Simulation summary

DFT-PBE predicts that scandium orthoniobate in P-4m2 (under an applied pressure of 12 GPa) has a hole effective mass (harmonic mean over directions) of 1.115 m0.
DFT-PBEsol predicts that NiWNb2Mo4 in P4/mmm has a N(EF) of 1.231 states/eV per atom.
DFT-r2SCAN predicts that WS2 in Fd-3m (on the lattice of SnS2) has a vL (polycrystal) of 1.958 km s⁻¹, a polycrystalline shear wave velocity of 1.477 km s⁻¹ and a Debye temperature from elastic wave velocities of 164.6 K. Experiment gives unstrained WS2 (2M (monoclinic, 1T' layers), C2/m) a Debye temperature of 206.7 K (powder, calorimetric, heat capacity).
DFT-r2SCAN gives LaFeSi in P4/nmm (-1.5% uniaxial strain along [001]) (remark: without LO-TO splitting) a maximum zone-center phonon frequency (no LO-TO splitting) of 381 1/cm.
DFT (LDA) predicts that MgSn5O6 in P4mm (under biaxial strain of +1.5% in the (001) plane) has a calculated electronic band gap of 0.81 eV.
DFT-r2SCAN gives Hf2ZrTi2O10 in R3m an electron effective mass m* of 1.72 m0.
DFT (LDA) predicts that KCdSb in P4/nmm (-2% biaxial strain in the (001) plane) has a ΔE vs. the undeformed cell of 4.838 meV atom⁻¹ and a mean biaxial stress (tension positive) of -1.273 GPa.
MACE-MPA-0+D3(BJ) (machine-learned potential) predicts that HfSeTe in P2/m (+2.4% axial strain in the [100] direction) (remark: without LO-TO splitting) has a maximum zone-center phonon frequency (no LO-TO splitting) of 192 1/cm.
DFT-PBEsol gives K2TaNbO6 in Pm (-3% biaxial strain in the (001) plane) (remark: doubtful) a hole effective mass (harmonic mean over directions) of 1.481 m0.
rSCAN gives AuCu3-type YPt3 a N(E) within ~0.2 eV of EF of 0.638 states/eV per atom and an average vF of 4.312 10⁵ m/s.
PBE+D3(BJ) gives HfMoSe4 in P2/m (in the unit cell of HfVSe4) a magnetization M of 0.05 μB/atom.
BLYP gives Ba2SnPbO6 in P4/mmm (at 8 GPa) a N(E) within ~0.2 eV of EF of 0.097 states/eV per atom.
DFT-r2SCAN gives WHfSTe3 in P-3m1 a N(E) within ~0.4 eV of EF of 0.279 states/eV per atom.
PET-OMat-S (machine-learned potential) predicts that ordered Cs0.5Na1.5S in C2/m (in the unit cell of CsAg3S2) (remark: without LO-TO splitting) has a maximum zone-center phonon frequency (no LO-TO splitting) of 305 1/cm.
SevenNet-l3i5+D3(BJ) (machine-learned potential) predicts that Ge2S3Se in P3m1 has a softest optical mode frequency at q = 0 (negative if unstable) of 24.22 1/cm.
PET-OMat-S (machine-learned potential) predicts that Pt4Au3 in R3m has an average volume per atom of 16.5 Å^3/atom.
rev-vdW-DF2 predicts that HfPtS4 in P2/m (-3.6% biaxial strain in the (100) plane) has a first-shell Hf bond distance (max.) of 2.517 Å and a strain perpendicular to the (100) plane of 3.139 %.
DFT-PBE predicts that Sn3Ge3As8 in R-3m (at 0.5 GPa) has a N(E) within ~0.4 eV of EF of 0.580 states/eV per atom.
DFT-PBEsol predicts that Mg2CdZnS4 in P3m1 has an electron effective mass m* of 0.20 m0.
DFT-PBE gives Bi2ScAlO6 in P4/mmm a lattice parameter a of 5.521 Å, a length of lattice vector c of 3.977 Å, a calculated density of 8.025 g/cm^3 and a mean NN distance of 2.078 Å.
PET-MAD-S 1.6+D3(BJ) (machine-learned potential) gives BiGaSe2Te in R3m a heat of formation of -0.37 eV/atom.
DFT-PBE predicts that C40 HfSn2 has an average volume per atom of 22.7 Å^3/atom.
DFT-PBE gives ordered Hf0.5Zr0.5O2 in P2_1/m a shortest Zr–X distance (X in the first shell) of 2.076 Å and a first-shell Zr bond distance (max.) of 2.081 Å.
SevenNet-0 (machine-learned potential) gives HfSi2O6 in C222 an average volume per atom of 17.3 Å^3/atom.